Computed values

LaNiSiN [P4/nmm] was studied in DFT-r2SCAN, where its magnetic moment per atom equals 0.00 Bohr magnetons per atom. As measured, Fe2O3 (γ (maghemite)) has a saturation moment per atom of 0.478 μB. Within DFT-PBE, Fe2O3 [Pbcn] is found to have a magnetic moment per atom of 0.00 Bohr magnetons per atom. Measurements on EuIn2As2 (P63/mmc) find a saturation moment per atom of 1.4 μB (hexagonal, single crystal, in a saturating field, 5 K, SQUID magnetisation). Within r2SCAN+rVV10, EuIn2As2 [P6_3/mmc] (remark: the magnetic order is undecided) is found to have a magnetic moment per atom of 1.40 Bohr magnetons per atom. MgZnSe2 [I-42d] was studied in r2SCANh, where its magnetic moment per atom equals 0.00 Bohr magnetons per atom. Within r2SCAN+rVV10, Rb3AlC8Cl6 [P1] is found to have a magnetic moment per atom of 0.00 Bohr magnetons per atom. molybdenum diarsenide [C2/m] was studied in DFT-r2SCAN, where its magnetic moment per atom equals 0.00 Bohr magnetons per atom. KPd3Pb2 [P6/mmm] was studied in DFT-r2SCAN, where its magnetic moment per atom equals 0.00 Bohr magnetons per atom. Within DFT-r2SCAN, CsBaRuO4 [P4/nmm] is found to have a magnetic moment per atom of 0.00 Bohr magnetons per atom. Na3Si5B36O12(BO3) [Cm] was studied in r2SCAN+rVV10, where its magnetic moment per atom equals 0.00 Bohr magnetons per atom. Within r2SCAN+U, BeMnSiO4 [Pc] is found to have a magnetic moment per atom of 0.00 Bohr magnetons per atom. BaSrBi2O6 [Cm] was studied in DFT-HSE06, where its magnetic moment per atom equals 0.00 Bohr magnetons per atom. Within r2SCAN+rVV10, mercury monobromide [I4/mmm] is found to have a magnetic moment per atom of 0.00 Bohr magnetons per atom. Within DFT-PBE, AlCrO3 [R3c] is found to have a magnetic moment per atom of 0.60 Bohr magnetons per atom. K2InCl4F [P4/mmm] was studied in r2SCAN+rVV10, where its magnetic moment per atom equals 0.00 Bohr magnetons per atom. Within r2SCAN+U, ScInF6 [R-3] is found to have a magnetic moment per atom of 0.00 Bohr magnetons per atom. Li2FeO3 [Fdd2] was studied in r2SCAN+U, where its magnetic moment per atom equals 0.00 Bohr magnetons per atom.